crystal	space group	system	theory	result	experiment
O6 Si2 Sn1	C2	-1% [100] uniaxial strain	MACE-MPA-0 (machine-learned potential)	strain energy per atom 0.227 meV/atom; uniaxial stress σ (positive in tension) -0.488 GPa	-
Ni3Au	Imm2	+0.5% biaxial strain in the (010) plane	MACE-MPA-0 (machine-learned potential)	strain energy per atom 0.642 meV/atom; average in-plane stress (tensile positive) 1.595 GPa	-
Zn4Te2SSe	Amm2	at 2 GPa	PBE+D4+SOC	electron effective mass 0.12 m0	-
ZnSiO3	Imm2	+1% biaxial strain in the (010) plane	PET-OMat-S (machine-learned potential)	volume per atom 9 Å³ per atom	unstrained ZnSiO3 (C2/c): volume = 11.05 Å³/atom (diffraction)